Within DFT-PBEsol, Ag7AuAl2Sb (space group Cm) is found to have a volume of 17.1 Å³/atom.
Ba2SrSi3O9 (space group R-3m) was studied in SevenNet-l3i5+D3(BJ) (machine-learned potential), where its volume equals 11.5 Å³/atom.
Ba₃Os₂RuRh₃P₆ (space group F222, orthorhombic) was studied in PET-MAD-S 1.6 (machine-learned potential), where its volume equals 20.1 Å³/atom.
Within SevenNet-0 (machine-learned potential), Fe₂Co₃Pd₃ (space group P3m1, trigonal) is found to have a volume of 13.3 Å³/atom.
Sc2BiO2 (space group I4/mmm) was studied in WC, where its volume equals 16.9 Å³/atom.
Within DFT-r2SCAN, SrCa₂In₄O₉ (space group R32, rhombohedral) is found to have a volume of 14.1 Å³/atom.
Within PET-MAD-S 1.6 (machine-learned potential), RbPtF6 (space group R-3m) is found to have a volume of 16.2 Å³/atom.
When Li3CeBi2 (P-3m1) is measured, the volume is 23.63 Å³/atom (200 K, diffraction). Within DFT-PBEsol, Li₃CeBi₂ (space group C2/m, monoclinic) is found to have a volume of 22.9 Å³/atom.
Within DFT-PBEsol, BaAg₂O₂ (space group I4₁/amd, tetragonal) is found to have a volume of 18.2 Å³/atom.
Ta₂RuNi₅ (space group Cmmm, orthorhombic) was studied in DFT-PBEsol, where its volume equals 12.3 Å³/atom.
CrIr₃ (space group P6₃/mmc, hexagonal) was studied in SevenNet-0 (machine-learned potential), where its volume equals 13.9 Å³/atom.
CrMoPt₆ (space group P-6m2, hexagonal) was studied in DFT-PBEsol, where its volume equals 14.7 Å³/atom.
Within DFT-r2SCAN, BaMgAg (space group Pnma) is found to have a volume of 30.8 Å³/atom.
Within SevenNet-l3i5+D3(BJ) (machine-learned potential), Cs2Br2Cl3F (space group P3m1) (remark: doubtful: it relaxed to a cell whose proportions differ from the given one's by over 8%) is found to have a volume of 42.5 Å³/atom.
ordered ScTe₀.₅Se₀.₅ (space group P4/mmm, tetragonal) was studied in DFT-PBEsol, where its volume equals 22.2 Å³/atom.
Within DFT-HSE06, La₄N₂O₃ (space group C2/m, monoclinic) is found to have a volume of 19.2 Å³/atom.
ordered Mg₀.₅Zn₀.₅Se (space group Pna2₁, orthorhombic) was studied in DFT-HSE06, where its volume equals 24.8 Å³/atom.
RePtFe2 (space group C2/m) was studied in PET-OMat-S (machine-learned potential) (remark: not the ground state), where its volume equals 12.8 Å³/atom.
Experiment gives BaNb2O6 (P21/c) a volume of 13.86 Å³/atom (diffraction). BaNb2O6 (space group Pbam) was studied in DFT-PBEsol, where its volume equals 13.7 Å³/atom.
Li2YLuS4 (space group I-4m2) was studied in optB88-vdW, where its volume equals 20.0 Å³/atom.
Y5Cd (space group P4/mmm) was studied in DFT (LDA), where its volume equals 27.7 Å³/atom.
MgCd₃Zn₂Te₃Se₃ (space group Cm, monoclinic) was studied in DFT-PBEsol, where its volume equals 28.8 Å³/atom.
U₂SbAsSe₂ (space group P2₁/m, monoclinic) was studied in MACE-MPA-0 (machine-learned potential), where its volume equals 23.4 Å³/atom.
MnPt₄CoNi₃ (space group Imm2, orthorhombic) was studied in SevenNet-0 (machine-learned potential), where its volume equals 13.3 Å³/atom.
La2YIn3Se6 (space group C2/m) was studied in DFT-HSE06, where its volume equals 30.8 Å³/atom.
Within PET-MAD-S 1.6 (machine-learned potential), CaCdZnNAs (space group P2₁/m, monoclinic) is found to have a volume of 18.0 Å³/atom.
Within DFT-PBEsol, MgZn₅STe₅ (space group Pm, monoclinic) is found to have a volume of 27.1 Å³/atom.
Si₂C (space group P2/m, monoclinic) was studied in MACE-MPA-0 (machine-learned potential), where its volume equals 13.1 Å³/atom.
Within PET-OMAD-S (machine-learned potential), CsRbV₂N₄ (space group F-43m, cubic) is found to have a volume of 17.6 Å³/atom.
BaCaAg₂SeTeF₂ (space group Imm2, orthorhombic) was studied in DFT-HSE06, where its volume equals 22.1 Å³/atom.
Within DFT-PBEsol, AuCuAlInTe4 (space group C2) is found to have a volume of 29.6 Å³/atom.
Within DFT-PBEsol, Be₂HgZnTe₄ (space group Cm, monoclinic) is found to have a volume of 26.5 Å³/atom.